Computed values

As1 Cd1 P1 Sn1 (space group #24), +1% (100) biaxial strain
functional: r²SCAN
length of lattice vector a: 5.930 Å
b lattice parameter: 6.122 Å
unit-cell edge length c: 11.95 Å
crystal density: 5.161 g/cm3
mean nearest-neighbor separation: 2.575 Å
shortest center-to-vertex distance in the P coordination polyhedron: 2.547 Å

PbBiVO5 (space group P-1), -1% uniaxial strain along [001]
functional: r²SCAN
remark: doubtful: two programs disagree under PBEsol
length of lattice vector a: 5.938 Å
observed: PbBiVO5 (P-1): a = 5.609, b = 7.111, c = 7.298 Å (298 K, X-ray and neutron diffraction, on the paper's own axes)

F6 Pd1 Sr1 (space group #225)
functional: r²SCAN
length of lattice vector a: 8.603 Å
crystal density: 3.213 g/cm3
mean nearest-neighbor separation: 1.969 Å
shortest center-to-vertex distance in the F coordination polyhedron: 1.908 Å
maximum distance from F to its first-shell neighbors: 1.908 Å

Ge1 Pb2 Sn1 (space group #156), -0.8% (0001) biaxial strain
functional: r²SCAN
length of lattice vector a: 4.578 Å
unit-cell edge length c: 15.36 Å
crystal density: 7.218 g/cm3
mean nearest-neighbor separation: 2.784 Å
shortest center-to-vertex distance in the Sn coordination polyhedron: 2.804 Å
maximum distance from Sn to its first-shell neighbors: 2.878 Å

SrMgSe2 (space group R-3m), +1% biaxial strain in the (0001) plane
functional: r²SCAN
length of lattice vector a: 4.193 Å
unit-cell edge length c: 20.24 Å
crystal density: 4.362 g/cm3
mean nearest-neighbor separation: 2.893 Å
shortest center-to-vertex distance in the Se coordination polyhedron: 2.829 Å
maximum distance from Se to its first-shell neighbors: 3.084 Å

Pt3 S5 Te1 (space group #8), -3% uniaxial deformation along [010]
functional: r2SCAN+D3(BJ)
length of lattice vector a: 12.59 Å
b lattice parameter: 3.519 Å
unit-cell edge length c: 8.238 Å
crystal density: 8.069 g/cm3
mean nearest-neighbor separation: 2.410 Å
shortest center-to-vertex distance in the Pt coordination polyhedron: 2.367 Å

Rb3ScBr6 (space group R-3)
functional: r²SCAN
length of lattice vector a: 8.408 Å
unit-cell edge length c: 18.96 Å
crystal density: 3.350 g/cm3
mean nearest-neighbor separation: 2.892 Å

Ir2Ag5 (space group C2/m)
functional: r²SCAN
length of lattice vector a: 9.423 Å
b lattice parameter: 3.949 Å
unit-cell edge length c: 6.241 Å
crystal density: 13.27 g/cm3
mean nearest-neighbor separation: 2.696 Å
interaxial angle β in the conventional cell: 95.48 deg

Cl4 Ga1 Hg1 (space group #2)
functional: r2SCAN+D3(BJ)
length of lattice vector a: 6.382 Å
b lattice parameter: 6.433 Å
unit-cell edge length c: 9.307 Å
crystal density: 4.220 g/cm3
mean nearest-neighbor separation: 2.240 Å

O5 Sc2 Sr2 (space group #12), at 5 gigapascals
functional: r²SCAN
length of lattice vector a: 11.37 Å
b lattice parameter: 4.034 Å
unit-cell edge length c: 6.433 Å
crystal density: 4.714 g/cm3
mean nearest-neighbor separation: 2.147 Å
shortest center-to-vertex distance in the Sr coordination polyhedron: 2.426 Å

Rh5 W3 (space group #38), at 4.5 gigapascals
functional: r²SCAN
length of lattice vector a: 4.371 Å
b lattice parameter: 5.440 Å
unit-cell edge length c: 9.519 Å
crystal density: 15.64 g/cm3
mean nearest-neighbor separation: 2.684 Å
shortest center-to-vertex distance in the W coordination polyhedron: 2.679 Å

S3 Se1 Te3 Y4 (space group #5)
functional: r²SCAN
length of lattice vector a: 6.800 Å
b lattice parameter: 13.91 Å
unit-cell edge length c: 6.816 Å
crystal density: 4.844 g/cm3
mean nearest-neighbor separation: 2.762 Å
interaxial angle β in the conventional cell: 103.8 deg

chalcostibite CuSbS2 (space group Pnma), -1.6% uniaxial strain along [010]
functional: HSE
length of lattice vector a: 6.079 Å
b lattice parameter: 3.746 Å
unit-cell edge length c: 14.69 Å
crystal density: 4.954 g/cm3
mean nearest-neighbor separation: 2.347 Å
shortest center-to-vertex distance in the Cu coordination polyhedron: 2.316 Å
observed: CuSbS2 (Pnma): a = 6.016, b = 3.797, c = 14.499 Å (diffraction, on the paper's own axes); unstrained CuSbS2 (orthorhombic, Pnma): density = 4.98 g/cm³

Al1 As2 In3 Sb2 (space group #5), at 1.5 gigapascals
functional: HSE
length of lattice vector a: 13.71 Å
b lattice parameter: 6.177 Å
unit-cell edge length c: 6.169 Å
crystal density: 5.424 g/cm3
mean nearest-neighbor separation: 2.573 Å
shortest center-to-vertex distance in the As coordination polyhedron: 2.461 Å

Ag1 La2 Sc1 (space group #99)
functional: GGA-PBEsol
length of lattice vector a: 3.558 Å
unit-cell edge length c: 8.417 Å
crystal density: 6.711 g/cm3
mean nearest-neighbor separation: 3.121 Å

C15 TaCr2, +1.5% (111) biaxial strain
functional: r²SCAN
length of lattice vector a: 6.929 Å
crystal density: 11.39 g/cm3
mean nearest-neighbor separation: 2.561 Å
shortest center-to-vertex distance in the Ta coordination polyhedron: 2.832 Å
maximum distance from Ta to its first-shell neighbors: 3.017 Å
ε⊥ (normal to the (111) plane): -1.505 %
observed: unstrained TaCr2 (MgCu2 type (C15), Fd-3m): a = 6.961 Å (low-temperature form, X-ray diffraction); unstrained TaCr2 (phase not stated): density = 11.23 g/cm³ (X-ray density)

CrSi (chromium monosilicide) (space group #198)
functional: r²SCAN
length of lattice vector a: 4.558 Å
crystal density: 5.619 g/cm3
mean nearest-neighbor separation: 2.281 Å
observed: a = 4.62 Å (B20 (FeSi type)), density = 5.42 g/cm³ (cubic)

V2H (divanadium hydride) (space group #141)
functional: GGA-PBEsol
length of lattice vector a: 5.825 Å
unit-cell edge length c: 6.590 Å
crystal density: 6.114 g/cm3
mean nearest-neighbor separation: 1.774 Å
observed: a = 6.001, c = 6.619 Å (β1, tetragonal)

InAuAs2 (space group P2/m)
functional: r²SCAN
length of lattice vector a: 4.651 Å
b lattice parameter: 3.949 Å
unit-cell edge length c: 5.077 Å
crystal density: 8.550 g/cm3
mean nearest-neighbor separation: 2.603 Å
interaxial angle β in the conventional cell: 106.0 deg

As3 In5 N1 Sb1 (space group #160), at 2 gigapascals
functional: r²SCAN
length of lattice vector a: 4.173 Å
unit-cell edge length c: 51.98 Å
crystal density: 5.941 g/cm3
mean nearest-neighbor separation: 2.496 Å
shortest center-to-vertex distance in the As coordination polyhedron: 2.577 Å
maximum distance from As to its first-shell neighbors: 2.641 Å

Ag1 Ga1 Hg2 S4 (space group #121)
functional: HSE
length of lattice vector a: 5.851 Å
unit-cell edge length c: 11.14 Å
crystal density: 6.157 g/cm3
mean nearest-neighbor separation: 2.397 Å
shortest center-to-vertex distance in the Hg coordination polyhedron: 2.559 Å
maximum distance from Hg to its first-shell neighbors: 2.559 Å

Ti4ZrN4 (space group I4/m), -3% biaxial strain in the (001) plane
functional: r²SCAN
length of lattice vector a: 6.668 Å
unit-cell edge length c: 4.316 Å
crystal density: 5.862 g/cm3
mean nearest-neighbor separation: 2.040 Å
shortest center-to-vertex distance in the Ti coordination polyhedron: 2.022 Å
maximum distance from Ti to its first-shell neighbors: 2.158 Å

hexagonal lanthanum oxide (space group #164), +1.5% uniaxial deformation along [1-100]
functional: r²SCAN
length of lattice vector a: 3.971 Å
unit-cell edge length c: 6.107 Å
crystal density: 6.568 g/cm3
mean nearest-neighbor separation: 2.437 Å
shortest center-to-vertex distance in the O coordination polyhedron: 2.371 Å
maximum distance from O to its first-shell neighbors: 2.792 Å
observed: unstrained La2O3 (P-3m1): density = 6.51 g/cm³ (theoretical full density); unstrained La2O3 (hexagonal, P-3m1): a = 3.937, c = 6.13 Å

zincblende magnesium telluride
functional: r²SCAN
length of lattice vector a: 6.460 Å
crystal density: 3.742 g/cm3
mean nearest-neighbor separation: 2.797 Å
minimum nearest-neighbour distance for Mg: 2.797 Å
observed: a = 6.42 Å (zincblende); MgTe (wurtzite, P63mc): density = 3.85 g/cm³